layered CoLiO2 [R-3m, No. 166], uniaxially strained by +1.5% along [0001]
functional: GLLB-SC
calculated band gap Eg: 2.55 eV

6H-SiC [P63mc], started as P63mc
functional: PBE0@PBE
calculated band gap Eg: 3.61 eV
experiment: band gap = 3.02 eV (6H, low temperature)

KO4I [I4_1/a, No. 88]
functional: PBE0@PBE
calculated band gap Eg: 5.21 eV

NaSbSe2 [R-3m]
functional: r2SCAN
calculated band gap Eg: 0.93 eV
experiment: NaSbSe2 (Fm-3m): band gap = 1.3 eV (298 K, approximate)

cubic perovskite CsGeBr3
functional: rev-vdW-DF2
calculated band gap Eg: 0.71 eV

HfZrC2 [R-3m], +0.8% biaxial strain in the (11-20) plane
functional: PBEsol
calculated band gap Eg: 0.00 eV

K2TaNbO6 [R3m], -3% biaxial strain in the (11-20) plane
functional: PBE0@PBE
calculated band gap Eg: 4.60 eV
experiment: unstrained KTa0.5Nb0.5O3 (alloy): band gap = 3.6 eV

MoSeTe [P63mc]
functional: HSE06@PBE
calculated band gap Eg: 1.05 eV

WVO4 [Cmmm], -1% biaxial strain in the (001) plane
functional: PBEsol
calculated band gap Eg: 0.00 eV

CaBaF4 [R-3m, No. 166], at the lattice parameters of SrCaF4
functional: HSE06@PBE
calculated band gap Eg: 9.22 eV

AlInN2 [Pmn2_1, No. 31], at the lattice parameters of GaAlN2
functional: mBJ
calculated band gap Eg: 2.49 eV
experiment: Al0.5In0.5N (alloy, wurtzite, P63mc): optical gap = 2.56 eV (film, sputtered on sapphire, degenerate n-type 10^20-10^21 cm-3, Burstein-Moss shifted)

Zn2SnGeO6 [R3], +0.8% biaxial strain in the (10-10) plane
functional: HSE06@PBE
calculated band gap Eg: 3.12 eV

h-MgO [P63/mmc]
functional: PBE
calculated band gap Eg: 3.28 eV
experiment: MgO (Fm-3m): band gap = 7.7 eV (approximate)

MnTiSr2O6 [Fm-3m, No. 225], shear strain of +3.6% between the [001] and [110] directions
functional: LDA
calculated band gap Eg: 0.38 eV

β-tridymite SiO2 [P6_3/mmc, No. 194], under 4 GPa pressure
functional: r2SCAN
calculated band gap Eg: 6.09 eV
experiment: SiO2 (quartz, P3121) at ambient pressure: band gap = 9.0 eV (approximate)

h-BN [P63/mmc], +1% uniaxial strain along [1-100]
functional: PBE0
calculated band gap Eg: 5.48 eV
experiment: unstrained BN (hexagonal layered, P63/mmc): band gap = 6.08 eV (two-photon excitation spectroscopy)